First-principles data

compound & space group & system & functional & remark & result & lab value \\
\hline
cubic PbCsBr$_{3}$ & Pm$\bar{3}$m, cubic & shear strain of +1.5% between the [110] and [001] directions & PBEsol+D3(BJ) & - & hole conductivity effective mass (directional harmonic mean) 0.146 m_0 & unstrained PbCsBr3 (Pnma): hole mass = 0.24 m_e (single crystal, angle-resolved photoelectron spectroscopy) \\
NbTiO$_{4}$ & P$\bar{4}$m2, tetragonal & lattice parameters set to TiGeO$_{4}$ values & PBE & - & net magnetic moment μ 0.17 Bohr magnetons per atom & - \\
ordered Ge$_{0.4}$Si$_{0.6}$O$_{2}$ & C2, monoclinic & (001)-plane biaxial strain: -0.5% & MACE-MPA-0 (machine-learned potential) & - & average volume per atom 21.8 Å3/atom & - \\
MoVSeTe3 & P3m1 & - & MACE-MPA-0 (machine-learned potential) & doubtful: it includes the strain energy of another functional's geometry & formation energy per atom -0.40 eV/atom & - \\
TiZrHf$_{2}$N$_{4}$ & Cm, monoclinic & (001)-plane biaxial strain: -0.8% & PET-OMat-S (machine-learned potential) & - & average volume per atom 11.2 Å3/atom & - \\
In8TeSSe6 & Cm & - & r²SCAN+D3(BJ) & - & shortest In–neighbor distance in the first coordination shell 2.551 Å; maximum first-shell bond length around indium 2.800 Å & - \\
VLaO$_{3}$ & Pm$\bar{3}$m, cubic & - & PBEsol & not the ground state & mean density of states in a window of roughly ±0.2 eV centred on E$_{F}$ 0.554 states/eV per atom; spin polarization near E$_{F}$ 23.22 % & - \\
WRe3Se3Te5 & P3m1 & - & rev-vdW-DF2 & - & formation energy per atom 0.06 eV/atom & - \\
NbSI$_{2}$ & - & sheet & AM05 & - & electron effective mass m* 0.32 m_0 & - \\
4H-SiC & - & relaxed from P63mc polymorph 1 & GFN1-xTB (tight binding) & - & longitudinal sound velocity v$_{l}$ (polycrystalline) 11.41 km s⁻¹; polycrystalline transverse sound velocity 6.768 km s⁻¹; θ$_{D}$ from elastic constants 994.6 K & longitudinal speed of sound = 13.5 km/s (4H), Debye temperature = 1300 K (4H, 300 K); SiC (phase not stated): transverse speed of sound = 7485 m/s (ceramic) \\
Al$_{5}$Ta$_{3}$ & Pmmm, orthorhombic & (010)-plane biaxial strain: +1.2% & MACE-MPA-0 (machine-learned potential) & - & strain-induced change in total energy 3.017 meV atom⁻¹; average in-plane stress (σ$_{xx}$ + σ$_{yy}$)/2 (tensile > 0) 2.396 GPa & - \\
Cu$_{5}$Ca & P6/mmm, hexagonal & - & PBE+D3(BJ) & - & mean density of states in a window of roughly ±0.2 eV centred on E$_{F}$ 0.421 states/eV per atom & - \\